Simulation summary

Y2MgS3 (space group No. 164)
functional: r²SCAN
V/N: 20.1 A^3/atom

α-As2Te3, H interstitial (H_i)
functional: r²SCAN+rVV10, against HSE06's band edges
deepest defect level measured from the nearest band edge: 0.37 eV
defect donor level below the conduction band edge: 0.37 eV
acceptor level position above E_v: 0.39 eV
E_f(H_i⁺, E_F = E_VBM): 1.37 eV

antiperovskite Sr3PbO (space group No. 221)
functional: r²SCAN
V/N: 27.6 A^3/atom
measured: volume 27.32 Å³/atom (diffraction)

ZrCo3B2 (space group No. 191), (10-11) face, slab: large
functional: RPBE
ΔE_H (RPBE): -0.672 eV

AgAl5O8 (space group No. 216), (100) face
functional: r²SCAN+rVV10
remark: may be polar
E_surf: 1.13 J/m²

TiBi2 (space group No. 140)
functional: r²SCAN
net magnetic moment μ: 0.00 μB per atom

ordered Al2CSe0.5S0.5 (space group No. 82), substitutional Zn on the Al site (Zn_Al)
functional: r²SCAN, against HSE06's band edges
acceptor level position above E_v: 0.91 eV
deepest defect level measured from the nearest band edge: 0.91 eV

W3Re (space group No. 225)
functional: GGA-PBEsol
net magnetic moment μ: 0.00 μB per atom